DFT results

Within DFT (PBEsol), Cu3In2RhO6 (space group C2/m, no. 12) is found to have a polycrystalline longitudinal sound velocity of 5.497 km s⁻¹, a transverse sound velocity v_t of the polycrystalline aggregate of 2.427 km s⁻¹ and a Θ_D (elastic) of 347.2 K. Within HISS, CsEuS2 (space group P63/mmc, no. 194) is found to have a magnetic moment of 1.50 μB/atom. Ge5C3 (space group Cm, no. 8) ((001) plane strained biaxially by +2%) was studied in GFN1-xTB (tight binding), where its volume equals 15.8 Å³ per atom. Within DFT (PBEsol), ordered Sr0.5Ca0.5 (space group R-3m, no. 166) is found to have a computed E_gap of 0.00 eV. fergusonite lanthanum orthoniobate (space group C2/c, no. 15) was studied in SevenNet-0 (machine-learned potential) (remark: doubtful), where its volume equals 14.5 Å³ per atom. In the lab, it shows a volume of 13.85 Å³/atom (diffraction). Within HSE06 hybrid DFT, ordered Al0.5Ga0.5Sb0.25As0.75 (space group Pmm2, no. 25) ((001) plane strained biaxially by +1.5%) is found to have a computed E_gap of 1.21 eV. Fr5CuO2Te (space group P4/mmm, no. 123) ((110) plane strained biaxially by -2%) was studied in r2SCAN meta-GGA, where its volume equals 39.4 Å³ per atom. HfTiTe4 (space group P2/m) (at 1.5 GPa) was studied in rVV10, where its volume equals 28.4 Å³ per atom. CaLaNiCu (space group Amm2, no. 38) (ε = -4.5% along [001], all other strain components zero) was studied in r2SCAN+SOC, where its computed E_gap equals 0.00 eV. ordered Al0.5Ga0.5P0.5As0.25Sb0.25 (space group Pmm2, no. 25) was studied in DFT (PBEsol) (remark: doubtful), where its average high-frequency dielectric constant equals 11.40 and its directionally averaged long-wavelength refractive index equals 3.377. Within HSE06 hybrid DFT, Sc3AlO (space group Pm-3m) (remark: doubtful: it includes the strain energy of another functional's geometry) is found to have an E_form of -1.50 eV/atom. Within DFT-LDA, RbO2Cl (space group Cmcm, no. 63) is found to have a volume of 18.2 Å³ per atom. RbCo2P2 (space group I4/mmm, no. 139) was studied in r2SCAN meta-GGA, where its D(E) averaged from about 0.2 eV below to about 0.2 eV above E_F equals 0.432 states/eV per atom. MgAu3 (space group I4/mmm, no. 139) was studied in HSE06 hybrid DFT, where its E_form equals -0.40 eV/atom. Within DFT (PBEsol), TiPdAg2 (space group Pmmn) is found to have an E_form of -0.23 eV/atom. cobalt monosilicide (space group P21/c, no. 14) was studied in vdW-DF-cx, where its volume equals 10.7 Å³ per atom. Within Stillinger-Weber (force field), ordered Cd0.4Zn0.6Te (space group R3m, no. 160) (remark: without LO-TO splitting) is found to have a highest phonon wavenumber at q = 0 (without LO–TO splitting) of 271 cm^-1. ordered Sn0.75Ge0.25Te (space group P3m1, no. 156) was studied in rVV10, where its D(E) averaged from about 0.4 eV below to about 0.4 eV above E_F equals 0.140 states/eV per atom, its largest normal-mode wavenumber at the simulation cell's Brillouin-zone center equals 162.1 cm^-1 and its mixing enthalpy with respect to P3m1 GeTe and P3m1 SnTe equals 4.584 meV per atom. PtZnF4 (space group I-4) was studied in DFT (PBEsol), where its volume equals 13.6 Å³ per atom. RbAuS2 (space group Pmmm, no. 47) was studied in PET-OMat-S (machine-learned potential), where its G_H equals 8.95 GPa, its Young's modulus E in the Hill approximation equals 23.82 GPa, its VRH Poisson's ratio equals 0.331, its polycrystalline longitudinal sound velocity equals 2.696 km s⁻¹, its transverse sound velocity v_t of the polycrystalline aggregate equals 1.355 km s⁻¹ and its Θ_D (elastic) equals 146.4 K. Ga2AlN3 (space group I-4m2, no. 119) was studied in PET-OMAD-S (machine-learned potential), where its κ_l,avg (300 K) equals 103.5 W/mK, its lattice thermal conductivity perpendicular to the c axis at 300 K equals 116.0 W/mK and its average lattice thermal conductivity of the isotopically pure crystal at 300 K equals 112.1 W/mK. Cu2ZnO4 (space group I41/amd, no. 141) was studied in r2SCAN meta-GGA (remark: doubtful: two programs disagree under PBEsol), where its lattice constant c equals 10.47 angstrom. Within DFT-LDA, delafossite copper indium oxide (space group R-3m, no. 166) (shear strain of +2.4% between the [11-20] and [1-100] directions) is found to have a computed direct gap E_g,dir of 0.767 eV. Within TM, BaSr2ZnSi2O8 (space group P-3m1, no. 164) ((11-20) plane strained biaxially by -0.75%) is found to have a volume of 13.0 Å³ per atom.